{"compound": "TaWGe2Si2", "space_group": "P4/mmm, no. 123", "system": "neutral germanium monovacancy, 24-atom supercell, referenced to the pure elements", "method": "PET-MAD-S 1.6 (machine-learned potential)", "ΔEf [eV]": 1.63}
{"compound": "hexagonal yttrium disilicide", "system": "arsenic substitutional on silicon, 6.25% As doping", "method": "r2SCAN", "a-axis length [Å]": 4.111, "cell length c [Å]": 3.968, "average distance from the impurity site to the 3 nearest atoms [Å]": 2.484, "per-atom volume change ΔV/V0 [%]": 1.184}
{"compound": "Sn6Ge7Si3", "space_group": "Pm, no. 6", "method": "HSE12", "computed E_gap (HOMO-LUMO) [eV]": 0.000}
{"compound": "Ti-Fe-Ni compound Ti4FeNi", "system": "(110)-oriented film, t ≈ 8 Å, outermost Fe atoms replaced with Co", "method": "HSE06", "computed electronic band gap [eV]": 0.00}
{"compound": "Co-Ga-Al compound Co4GaAl3", "space_group": "Pmmm, no. 47", "method": "LDA", "DOS within ~0.4 eV of EF [states/eV per atom]": 0.549}
{"compound": "zinc telluride", "space_group": "P6422, no. 181", "system": "mercury substitutional on zinc, 16.7% Hg doping", "method": "PBEsol", "computed width of the largest electronic gap close to EF [eV]": 0.526, "computed E_gap (HOMO-LUMO) [eV]": 0.526, "lab value": "undoped ZnTe (F-43m): band gap = 2.26 eV (298 K)"}
{"compound": "dititanium nitride", "space_group": "P-3m1, no. 164", "system": "carbon substitutional on nitrogen, on 1 of 9 sublattice sites", "method": "r2SCAN+D3(BJ)-ATM", "energy of substitution [eV]": 2.15}
{"compound": "cesium rubidium thallium chloride (Cs3RbTl2Cl10)", "space_group": "Pmm2, no. 25", "method": "PBEsol", "remark": "doubtful", "hole effective mass (harmonic mean over directions) [m_0]": 1.893}
{"compound": "HgHI", "space_group": "P1", "method": "rev-vdW-DF2", "cell volume per atom [A^3/atom]": 30.7}
{"compound": "Mg-Ga-Sn compound Mg4GaSn5", "space_group": "P4/mmm, no. 123", "method": "BEEF-vdW", "remark": "doubtful: it includes the strain energy of another functional's geometry", "formation energy from the elements [eV atom⁻¹]": -0.05}
{"compound": "Na2Nb2Se3S", "space_group": "P3m1, no. 156", "method": "HSE06", "computed electronic band gap [eV]": 0.98}
{"compound": "NiAuSn6", "space_group": "R-3", "system": "(10-10) surface, 3.7 Å film", "method": "r2SCAN+rVV10", "surface energy per unit area [J m-2]": 0.64}
{"compound": "calcium yttrium copper telluride (CaYCuTe3)", "space_group": "P21/m, no. 11", "system": "(010)-oriented surface, 8.4 Å thick film", "method": "HSE06", "electron affinity χ [eV]": 3.24}
{"compound": "CrMnAl2", "space_group": "P4mm", "system": "(110) surface, 8.2 Å film", "method": "r2SCAN", "E_vac − EF [eV]": 4.66}
{"compound": "Sc-Pt-Ag compound ScPtAg", "space_group": "P4/nmm, no. 129", "method": "PET-MAD-S 1.6 (machine-learned potential)", "shear modulus (VRH average) [GPa]": 32.01, "Hill-averaged Young's modulus [GPa]": 86.52, "single-crystal elastic constant C11 [GPa]": 116.4, "single-crystal elastic constant C12 [GPa]": 100.6, "single-crystal elastic constant C13 [GPa]": 67.87, "single-crystal elastic constant C33 [GPa]": 170.0}
{"compound": "indium aluminum antimonide (In5Al3Sb8)", "space_group": "Cm, no. 8", "system": "neutral indium monovacancy (site 4 of 5), 48 atoms per supercell", "method": "HSE06", "computed E_gap (HOMO-LUMO) [eV]": 0.000, "maximum spin magnetic moment on a single atom [Bohr magnetons]": 0.107}
{"compound": "GdCd2", "space_group": "P6/mmm", "system": "(11-20) surface, 9.8 Å film", "method": "PBEsol", "average nearest-neighbour interatomic distance [Å]": 2.987, "height difference between the highest and lowest nuclei in the film [Å]": 7.596, "closest atom–atom distance [Å]": 2.792}
{"compound": "V-Rh compound VRh", "space_group": "P4/mmm, no. 123", "system": "(101)-oriented surface, 6.5 Å thick film", "method": "r2SCAN", "surface energy per unit area [J m-2]": 2.54}
{"compound": "CaBi", "space_group": "P4/mmm", "system": "(110) surface, 5.2 Å film", "method": "r2SCAN", "DOS within ~0.2 eV of EF [states/eV per atom]": 1.048}
{"compound": "lead hafnium tin oxide (Pb3Hf2SnO9)", "space_group": "P3m1, no. 156", "system": "antimony substitutional on lead (site 3 of 3), on 1 of 9 sublattice sites", "method": "WC", "remark": "doubtful: it includes the strain energy of another functional's geometry", "energy of substitution [eV]": 2.29}
{"compound": "Zr2SSe3", "system": "chlorine substitutional on selenium (site 3 of 3) in a sheet, on 1 of 18 sublattice sites", "method": "HSE06", "remark": "doubtful: the k-mesh, or the interpolation on it, may be too coarse", "computed width of the largest electronic gap close to EF [eV]": 1.298}
{"compound": "weberite strontium pyroantimonate", "system": "nitrogen substitutional on oxygen (site 2 of 3), on 1 of 28 sublattice sites", "method": "HSEsol", "computed width of the largest electronic gap close to EF [eV]": 2.272, "computed E_gap (HOMO-LUMO) [eV]": 2.272, "total spin magnetic moment of the cell [Bohr magnetons]": 1, "maximum spin magnetic moment on a single atom [Bohr magnetons]": 0.592, "lab value": "Sr2Sb2O7 (Imma): optical gap = 4.3 eV (from a Tauc plot, at an unstated temperature, by diffuse reflectance, on a powder)"}
{"compound": "BaLa2SnO6", "space_group": "P21/c", "system": "(001) surface, 17.4 Å film", "method": "HSE06", "electron affinity χ [eV]": 0.85}
{"compound": "strontium pyrotantalate", "space_group": "Cmcm, no. 63", "system": "arsenic substitutional on oxygen (site 4 of 5), on 1 of 28 sublattice sites", "method": "MACE-MPA-0 (machine-learned potential)", "energy of substitution [eV]": 6.28}